DFT results

When Mg2RuSi2 (C2/m) is calculated with linear response in r2SCAN, the electron-phonon mass enhancement parameter λ at the r2SCAN level is 0.37.

We ran linear response in r2SCAN on La2InGe2 (P4/mbm) and found that its electron-phonon mass enhancement parameter λ at the r2SCAN level is 0.52.

When HfOZr3 (Pm-3m, #221) is calculated with linear response in r2SCAN, the electron-phonon mass enhancement parameter λ at the r2SCAN level is 0.43.

When Ta6Zn7 (R-3m, #166) is calculated with linear response in r2SCAN, the electron-phonon mass enhancement parameter λ at the r2SCAN level is 0.27.

We ran linear response in r2SCAN on Ag2Au3Ba3 (Cmcm, #63) and found that its electron-phonon mass enhancement parameter λ at the r2SCAN level is 0.32.

When Al5Pt3Sc2 (Cmc21, #36) is calculated with linear response in r2SCAN, the electron-phonon mass enhancement parameter λ at the r2SCAN level is 0.43.

When Sc3Ni2 (I4/mmm) is calculated with linear response in r2SCAN, the electron-phonon mass enhancement parameter λ at the r2SCAN level is 0.38.

When Cu6GeZn2 (P-1, #2) is calculated with linear response in r2SCAN, the electron-phonon mass enhancement parameter λ at the r2SCAN level is 0.32.

When AgGaPd2 (P4/mmm, #123) is calculated with linear response in r2SCAN, the electron-phonon mass enhancement parameter λ at the r2SCAN level is 0.20.

We ran linear response in r2SCAN on B2Ni3Sc (Imma, #74) and found that its electron-phonon mass enhancement parameter λ at the r2SCAN level is 0.31.

When rock-salt ScSe (Fm-3m) is calculated with linear response in r2SCAN, the electron-phonon mass enhancement parameter λ at the r2SCAN level is 1.46.

We ran linear response in r2SCAN on AsCu5 (Cmmm, #65) and found that its electron-phonon mass enhancement parameter λ at the r2SCAN level is 0.35.

We ran linear response in r2SCAN on Hf3OZr (Cm, #8) and found that its electron-phonon mass enhancement parameter λ at the r2SCAN level is 0.46.

We ran linear response in r2SCAN on monoclinic C5Nb6 (C2/m, #12) and found that its electron-phonon mass enhancement parameter λ at the r2SCAN level is 0.54.

When Ca3Ir4Ge4 (I-43m) is calculated with linear response in r2SCAN, the electron-phonon mass enhancement parameter λ at the r2SCAN level is 0.75.

When CrB-type NbB (Cmcm) is calculated with linear response in r2SCAN, the electron-phonon mass enhancement parameter λ at the r2SCAN level is 0.25.

We ran linear response in r2SCAN on HoPt7Si2 (I4/mmm, #139) and found that its electron-phonon mass enhancement parameter λ at the r2SCAN level is 0.18.

When Rh2Th5 (C2/c, #15) is calculated with linear response in r2SCAN, the electron-phonon mass enhancement parameter λ at the r2SCAN level is 0.88.

We ran linear response in r2SCAN on C3Hf4N (R-3m, #166) and found that its electron-phonon mass enhancement parameter λ at the r2SCAN level is 0.31.

When CdPt7Si2 (I4/mmm, #139) is calculated with linear response in r2SCAN, the electron-phonon mass enhancement parameter λ at the r2SCAN level is 0.28.

When HfPt3 (Pmmn, #59) is calculated with linear response in r2SCAN, the electron-phonon mass enhancement parameter λ at the r2SCAN level is 0.18.

We ran linear response in r2SCAN on Pb2La4I3 (P-3m1) and found that its electron-phonon mass enhancement parameter λ at the r2SCAN level is 0.28.

We ran linear response in r2SCAN on SrGaGe (P63/mmc) and found that its electron-phonon mass enhancement parameter λ at the r2SCAN level is 0.74. As measured, SrGaGe (alloy, P6/mmm) has an electron–phonon coupling constant of 0.53 (by McMillan's formula, McMillan formula from Tc and Debye temperature).

When N3ScZr2 (Immm, #71) is calculated with linear response in r2SCAN, the electron-phonon mass enhancement parameter λ at the r2SCAN level is 0.53.